Task: estimate the rev-vdW-DF2 result for a neutral C-on-Pb antisite (next to 2 C) in Pb4C3Ge (P-4m2) (32-atom cell).
Answer: density of states within about 0.4 eV of the Fermi level 0.210 states/eV per atom

Q: What does PBE+D2 give for a (11-20) slab of Al3NP2 (No. 156) (7.2 Å thick layer)?
A: The electron affinity is 4.0 eV.

Q: What does PBE give for C_P in Ga3PAs2 (No. 156) (+0.5% (0001) biaxial strain ({111} of the parent cubic lattice), 1 out of 4 replaced)?
A: The lattice constant a is 4.025 Å, the lattice constant c is 9.652 Å, the mean distance from the doped site to its 4 nearest neighbours is 2.097 Å and the change in volume per atom is -1.323 %.

Task: estimate the HSE06 result for Re_Mo in MoWS4 (No. 187) (doped at 1 in 4, biaxially strained by -1% in the (0001) plane).
Answer: calculated widest gap near the Fermi level 0.667 eV, calculated gap between filled and empty levels 0.000 eV, net spin moment of the cell 1 μB and largest spin moment on one atom 0.361 μB
In experiments on undoped MoWS4 (alloy, P63/mmc), the band gap is 1.4 eV (photoluminescence at ambient conditions).

Task: estimate the r2SCAN+D4 result for stishovite (silica) (No. 136).
Answer: calculated band gap 6.0 eV
Experimentally, it has an optical gap of 8.75 eV (single crystal, 290 K, optical absorption threshold).

Q: What does LDA give for SnSiC2 (No. 115)?
A: The calculated band gap is 1.1 eV.

Q: What does LDA give for a two-dimensional structure of 3R-molybdenum disulfide (3-layer-thick film) (remark: doubtful)?
A: The ionization energy is 5.4 eV.
Experimentally, MoS2 (2H monolayer, P63/mmc) has an ionisation energy of 6.02 eV (monolayer, UPS).

Task: estimate the AM05 result for beta-mercury sulfide (remark: doubtful).
Answer: longitudinal speed of sound in a polycrystal 3.219 km/s, transverse speed of sound in a polycrystal 1.372 km/s and elastic Debye temperature 155.3 K
In experiments on HgS (cinnabar, P3121), the longitudinal speed of sound is 2.4 km/s and the transverse speed of sound is 1.27 km/s. In experiments on HgS (phase not stated), the Debye temperature is 152 K (calorimetric, extrapolated to 0 K).

Q: What does PBEsol give for neutral Zr_Hf in HZO (No. 14) (36 atoms per supercell, pure elements as reference) (remark: doubtful: it includes the strain energy of another functional's geometry)?
A: The defect formation energy is 0.4 eV.

Task: estimate the rev-vdW-DF2 result for Bi_W in WMoS2Te2 (No. 187) (1/4 substitution).
Answer: lattice constant a 3.456 Å, lattice constant c 13.03 Å, mean distance from the doped site to its 6 nearest neighbours 2.706 Å and change in volume per atom 5.100 %

Q: What does PBE give for SiGe (Pmna)?
A: The lattice constant a is 3.970 Å, the lattice constant b is 7.948 Å, the lattice constant c is 5.597 Å, the density is 3.787 g/cm³, the mean distance to the nearest neighbour is 2.404 Å and the shortest distance between two atoms other than H is 2.376 Å.

Q: What does PBEsol give for In4Ga2Al2SbAs7 (No. 38)?
A: The volume is 26 Å³/atom.

Task: estimate the PBE+D3(BJ) result for a sheet of Bi2Te3 (R-3m) (3 layers).
Answer: electron affinity 4.4 eV
In the lab, Bi2Te3 (R-3m) shows an electron affinity of 5.2 eV.

Q: What does PET-OMAD-S (machine-learned potential) give for a (11-20) slab of hexagonal cadmium telluride (4.7 Å thick layer)?
A: The surface energy is 0.2 J/m2.

Q: What does SCAN give for a two-dimensional structure of Zr3TiS8?
A: The ionization energy is 6.7 eV.

Q: What does SCAN give for Ta2VC3 (No. 139)?
A: The density of states within about 0.4 eV of the Fermi level is 0.389 states/eV per atom.

Q: What does PBEsol give for Ni2Al5 (No. 139)?
A: The lattice constant a is 2.819 Å and the lattice constant c is 24.14 Å.

Q: What does HSE06 give for N_O (next to 3 Ca and 3 Sr) in Sr2CaO3 (No. 164) (-2.4% (0001) biaxial strain ({111} of the parent cubic lattice), 1 out of 12 replaced)?
A: The calculated widest gap near the Fermi level is 2.820 eV, the calculated gap between filled and empty levels is 0.000 eV and the largest spin moment on one atom is 0.601 μB.

Task: estimate the rev-vdW-DF2 result for a two-dimensional structure of Hf2TiS6 (No. 12) (layer count 1).
Answer: ionization energy 6.4 eV

Q: What does vdW-DF-cx give for a two-dimensional structure of germanium arsenide?
A: The ionization energy is 5.3 eV.

Task: estimate the PBEsol result for a (010) slab of copper germanium selenide (No. 9) (11.8 Å thick layer).
Answer: surface energy 0.4 J/m2

Q: What does PBE give for Ge substituting for P in In2PN (P-4m2) (1 in 8)?
A: The lattice constant a is 3.873 Å, the lattice constant c is 5.604 Å, the mean distance from the doped site to its 4 nearest neighbours is 2.591 Å and the change in volume per atom is 0.906 %.

Q: What does r2SCAN give for neutral V_N in ScCu2N2I (No. 187) (24 atoms per supercell, pure elements as reference) (remark: doubtful)?
A: The defect formation energy is -0.9 eV.

Task: estimate the LDA result for a (010) slab of Ni2GeSi (No. 26) (11.5 Å thick layer) (remark: doubtful: it includes the strain energy of another functional's geometry).
Answer: surface energy 2.4 J/m2

Q: What does PBE give for 4H-SiC (P63mc) (under -0.75% of biaxial strain in the (0001) plane)?
A: The lattice constant a is 3.071 Å and the lattice constant c is 10.17 Å.
In experiments on unstrained SiC (4H, P63mc), a = 3.08 Å (may contain about 1 at% Al, X-ray diffraction).

Task: estimate the MACE-MPA-0 (machine-learned potential) result for neutral V_Te (site 3 of 5) in GST (No. 8) (36 atoms per supercell, pure elements as reference).
Answer: defect formation energy 1.0 eV

Q: What does PBEsol give for GdS (Fm-3m) (remark: not the ground state)?
A: The net moment is 3.4 μB/atom.

Q: What does SCAN give for Sr_Ca in tr6-calcium disilicide (1/8 substitution)?
A: The density of states within about 0.4 eV of the Fermi level is 0.144 states/eV per atom.

Q: What does PBEsol give for a (100) slab of diindium pentatelluride (No. 87) (8.0 Å thick layer)?
A: The ionization energy is 5.4 eV.

Q: What does PBEsol give for Ba3Al2Si2 (Immm)?
A: The lattice constant a is 4.264 Å, the lattice constant b is 5.026 Å, the lattice constant c is 19.87 Å, the density is 4.072 g/cm³, the mean distance to the nearest neighbour is 2.938 Å and the shortest distance between two atoms is 2.529 Å.
In experiments on it, a = 4.204, b = 5.081, c = 19.57 Å (diffraction, on the paper's own axes).

Q: What does MACE-MPA-0 (machine-learned potential) give for InGaScAlO6 (No. 8)?
A: The energy of formation is -2.6 eV/atom.

Task: estimate the PBE result for a (101) slab of thallium monoselenide (No. 140) (5.2 Å thick layer).
Answer: ionization energy 4.5 eV